{"formula": "trigonal ordered HfSe1.5Te0.5", "sg": "P-3m1", "case": "P-3m1 ordered phase, 12% dissimilar pairs", "xc": "rev-vdW-DF2", "remark": "doubtful: it includes the strain energy of another functional's geometry", "formation energy per atom [eV/atom]": -1.28}
{"formula": "rhombohedral Al6As", "sg": "R-3m", "xc": "PW91", "remark": "doubtful: it includes the strain energy of another functional's geometry", "formation energy per atom [eV/atom]": 0.10}
{"formula": "monoclinic As4P3Cl3", "sg": "Pc", "xc": "PBE+D3", "remark": "doubtful: it includes the strain energy of another functional's geometry", "formation energy per atom [eV/atom]": -0.13}
{"formula": "Na2ZnO2", "sg": "P21/c", "xc": "DFT (PBE)", "formation energy per atom [eV/atom]": -1.38, "measured": "Na2ZnO2 (phase not stated): formation enthalpy = -1.63 eV/atom (298 K)"}
{"formula": "cubic MgIn3", "sg": "Pm-3m", "xc": "SCAN", "remark": "doubtful: it includes the strain energy of another functional's geometry", "formation energy per atom [eV/atom]": -0.12}
{"formula": "cubic perovskite barium zirconium oxide", "xc": "DFT (r2SCAN)", "remark": "doubtful: it includes the strain energy of another functional's geometry", "formation energy per atom [eV/atom]": -3.65, "measured": "formation enthalpy = -1780 kJ/mol (298 K, Barin's thermochemical tables)"}
{"formula": "monoclinic ordered W0.75Mo0.25S2", "sg": "Pm", "xc": "PBE+D3(BJ)", "formation energy per atom [eV/atom]": -0.80}
{"formula": "monoclinic SnWO5", "sg": "Pm", "xc": "DFT (PBE)", "remark": "doubtful: it includes the strain energy of another functional's geometry", "formation energy per atom [eV/atom]": -1.72}